{"formula": "WP (tungsten monophosphide)", "sg": "I41md", "xc": "DFT-PBEsol", "C13 [GPa]": 187.7, "C33 [GPa]": 347.9, "C44 [GPa]": 116.6, "Poisson's ratio (Voigt–Reuss–Hill average)": 0.295, "longitudinal sound speed in the polycrystalline material [km s⁻¹]": 5.852, "transverse elastic wave velocity in the polycrystal [km s⁻¹]": 3.155}
{"formula": "CuAu-ordered GaAlN2", "sg": "P-4m2", "xc": "DFT-PBEsol", "C13 [GPa]": 152.8, "C33 [GPa]": 275.5, "C44 [GPa]": 163.2, "Poisson's ratio (Voigt–Reuss–Hill average)": 0.259, "empirically estimated Vickers hardness [GPa]": 16.92, "longitudinal sound speed in the polycrystalline material [km s⁻¹]": 8.524}
{"formula": "Au2Sc", "sg": "I4/mmm", "xc": "DFT-PBEsol", "C13 [GPa]": 102.0, "C33 [GPa]": 259.7, "C44 [GPa]": 63.97, "Poisson's ratio (Voigt–Reuss–Hill average)": 0.331}
{"formula": "berndtite (tin(IV) sulfide)", "sg": "P-3m1", "case": "(0001) plane strained biaxially by +2%", "xc": "PBE+D3(BJ)", "C13 [GPa]": 14.04, "C33 [GPa]": 27.26, "C44 [GPa]": 12.65, "strain energy [meV/atom]": 7.436, "⟨σ_∥⟩ (tension positive) [GPa]": 2.710, "Poisson's ratio (Voigt–Reuss–Hill average)": 0.222, "measured": "unstrained SnS2 (2H (also labelled 1T), trigonal berndtite, P-3m1): C33 = 39 GPa (single crystal, 295 K, rho*v_L^2 from time-domain Brillouin scattering velocity)"}
{"formula": "AlIn2N3", "sg": "I-4m2", "xc": "DFT-PBEsol", "C13 [GPa]": 130.9, "C33 [GPa]": 204.0, "C44 [GPa]": 95.85, "Poisson's ratio (Voigt–Reuss–Hill average)": 0.309, "empirically estimated Vickers hardness [GPa]": 10.30, "longitudinal sound speed in the polycrystalline material [km s⁻¹]": 6.367}
{"formula": "W2TaTi", "sg": "P4/mmm", "xc": "DFT-PBEsol", "C13 [GPa]": 193.0, "C33 [GPa]": 323.3, "C44 [GPa]": 64.26, "Poisson's ratio (Voigt–Reuss–Hill average)": 0.372, "longitudinal sound speed in the polycrystalline material [km s⁻¹]": 4.575, "transverse elastic wave velocity in the polycrystal [km s⁻¹]": 2.062}
{"formula": "AlWN2", "sg": "P3m1", "xc": "DFT-PBEsol", "C13 [GPa]": 160.2, "C33 [GPa]": 577.8, "C44 [GPa]": 70.72, "directionally averaged bare plasma frequency [eV]": 3.464, "Drude plasma frequency for light polarized in the basal plane [eV]": 3.216, "intraband plasma frequency ω_p (E ∥ c) [eV]": 3.912}
{"formula": "CoRuSi2", "sg": "P4/mmm", "case": "fixed RuCoAl2 cell", "xc": "DFT-PBEsol", "C13 [GPa]": 123.8, "C33 [GPa]": 249.4, "C44 [GPa]": 46.57, "Poisson's ratio (Voigt–Reuss–Hill average)": 0.352, "longitudinal sound speed in the polycrystalline material [km s⁻¹]": 5.891, "transverse elastic wave velocity in the polycrystal [km s⁻¹]": 2.815}
{"formula": "ZrNbSi2", "sg": "R-3m", "xc": "DFT-PBEsol", "C13 [GPa]": 121.7, "C33 [GPa]": 176.8, "C44 [GPa]": 108.4, "directionally averaged bare plasma frequency [eV]": 3.614, "Drude plasma frequency for light polarized in the basal plane [eV]": 3.890, "intraband plasma frequency ω_p (E ∥ c) [eV]": 2.988}
{"formula": "Al3P2As", "sg": "P3m1", "xc": "DFT (LDA)", "C13 [GPa]": 45.49, "C33 [GPa]": 163.8, "C44 [GPa]": 39.86, "Poisson's ratio (Voigt–Reuss–Hill average)": 0.274, "empirically estimated Vickers hardness [GPa]": 6.838, "longitudinal sound speed in the polycrystalline material [km s⁻¹]": 7.079}
{"formula": "YAlN2", "sg": "P3m1", "case": "-1% biaxial strain in the (0001) plane", "xc": "DFT-PBEsol", "C13 [GPa]": 114.7, "C33 [GPa]": 225.7, "C44 [GPa]": 27.38, "strain energy [meV/atom]": 1.560, "⟨σ_∥⟩ (tension positive) [GPa]": -1.758, "Poisson's ratio (Voigt–Reuss–Hill average)": 0.369}
{"formula": "AlRhTaTi", "sg": "P4mm", "xc": "DFT-PBEsol", "C13 [GPa]": 119.6, "C33 [GPa]": 218.8, "C44 [GPa]": 113.5, "directionally averaged bare plasma frequency [eV]": 3.563, "Drude plasma frequency for light polarized in the basal plane [eV]": 3.809, "intraband plasma frequency ω_p (E ∥ c) [eV]": 3.011}
{"formula": "AlRu2Ta", "sg": "P4/mmm", "xc": "DFT-PBEsol", "C13 [GPa]": 152.6, "C33 [GPa]": 446.9, "C44 [GPa]": 117.4, "directionally averaged bare plasma frequency [eV]": 3.582, "Drude plasma frequency for light polarized in the basal plane [eV]": 4.066, "intraband plasma frequency ω_p (E ∥ c) [eV]": 2.331}
{"formula": "AlGaScN3", "sg": "P3m1", "xc": "DFT-PBEsol", "C13 [GPa]": 93.64, "C33 [GPa]": 506.5, "C44 [GPa]": 120.5, "Poisson's ratio (Voigt–Reuss–Hill average)": 0.241, "longitudinal sound speed in the polycrystalline material [km s⁻¹]": 8.976, "transverse elastic wave velocity in the polycrystal [km s⁻¹]": 5.243}
{"formula": "D022 Ni3V", "xc": "DFT-PBEsol", "C13 [GPa]": 184.8, "C33 [GPa]": 352.4, "C44 [GPa]": 152.4, "Poisson's ratio (Voigt–Reuss–Hill average)": 0.297, "longitudinal sound speed in the polycrystalline material [km s⁻¹]": 6.691, "transverse elastic wave velocity in the polycrystal [km s⁻¹]": 3.594}
{"formula": "zincite (zinc(II) oxide)", "xc": "DFT-PBEsol", "C13 [GPa]": 111.9, "C33 [GPa]": 216.3, "C44 [GPa]": 35.29, "Poisson's ratio (Voigt–Reuss–Hill average)": 0.377, "longitudinal sound speed in the polycrystalline material [km s⁻¹]": 5.903, "transverse elastic wave velocity in the polycrystal [km s⁻¹]": 2.624, "measured": "C13 = 106.1 GPa (300 K), C33 = 211 GPa, C44 = 44.1 GPa (zincite, single crystal, 298 K), Poisson's ratio = 0.345 (isotropic average of measured elastic constants), longitudinal speed of sound = 6350 m/s, transverse speed of sound = 2.95 km/s (zincite)"}
{"formula": "rhombohedral aluminium carbide", "case": "under 20 GPa pressure", "xc": "DFT-PBEsol", "C13 [GPa]": 99.39, "C33 [GPa]": 495.9, "C44 [GPa]": 112.6, "Poisson's ratio (Voigt–Reuss–Hill average)": 0.271, "longitudinal sound speed in the polycrystalline material [km s⁻¹]": 11.19, "transverse elastic wave velocity in the polycrystal [km s⁻¹]": 6.273}
{"formula": "SnHfS4", "sg": "I-4", "xc": "DFT-PBEsol", "C13 [GPa]": 14.10, "C33 [GPa]": 29.56, "C44 [GPa]": 10.88, "Poisson's ratio (Voigt–Reuss–Hill average)": 0.248, "longitudinal sound speed in the polycrystalline material [km s⁻¹]": 2.184, "transverse elastic wave velocity in the polycrystal [km s⁻¹]": 1.264}
{"formula": "hcp cadmium metal", "xc": "DFT-PBEsol", "remark": "doubtful: the k-mesh, or the interpolation on it, may be too coarse", "C13 [GPa]": 54.90, "C33 [GPa]": 57.28, "C44 [GPa]": 9.81, "directionally averaged bare plasma frequency [eV]": 8.169, "Drude plasma frequency for light polarized in the basal plane [eV]": 7.619, "intraband plasma frequency ω_p (E ∥ c) [eV]": 9.170, "measured": "C13 = 38.3 GPa, C33 = 51.3 GPa (hexagonal, single crystal, 293 K, ultrasonic), C44 = 19 GPa (hcp (Mg type), single crystal)"}
{"formula": "HgZn2S3", "sg": "P3m1", "xc": "DFT-PBEsol", "C13 [GPa]": 48.61, "C33 [GPa]": 131.7, "C44 [GPa]": 23.14, "Poisson's ratio (Voigt–Reuss–Hill average)": 0.337, "longitudinal sound speed in the polycrystalline material [km s⁻¹]": 4.325, "transverse elastic wave velocity in the polycrystal [km s⁻¹]": 2.144}
{"formula": "D022 TaAl3", "sg": "I4/mmm", "xc": "DFT-PBEsol", "C13 [GPa]": 59.41, "C33 [GPa]": 290.6, "C44 [GPa]": 109.9, "Poisson's ratio (Voigt–Reuss–Hill average)": 0.188, "longitudinal sound speed in the polycrystalline material [km s⁻¹]": 6.398, "transverse elastic wave velocity in the polycrystal [km s⁻¹]": 3.965}
{"formula": "Pd3Mo", "sg": "I4/mmm", "xc": "DFT-r2SCAN", "C13 [GPa]": 180.6, "C33 [GPa]": 321.9, "C44 [GPa]": 127.3, "directionally averaged bare plasma frequency [eV]": 4.829, "Drude plasma frequency for light polarized in the basal plane [eV]": 5.545, "intraband plasma frequency ω_p (E ∥ c) [eV]": 2.907}
{"formula": "WHfN", "sg": "P3m1", "xc": "DFT-r2SCAN", "C13 [GPa]": 189.6, "C33 [GPa]": 469.4, "C44 [GPa]": 127.0, "directionally averaged bare plasma frequency [eV]": 5.141, "Drude plasma frequency for light polarized in the basal plane [eV]": 4.930, "intraband plasma frequency ω_p (E ∥ c) [eV]": 5.538}
{"formula": "CaCN2 (calcium carbodiimide)", "sg": "R-3m", "xc": "DFT-PBEsol", "C13 [GPa]": 56.79, "C33 [GPa]": 212.6, "C44 [GPa]": 6.67, "Poisson's ratio (Voigt–Reuss–Hill average)": 0.380}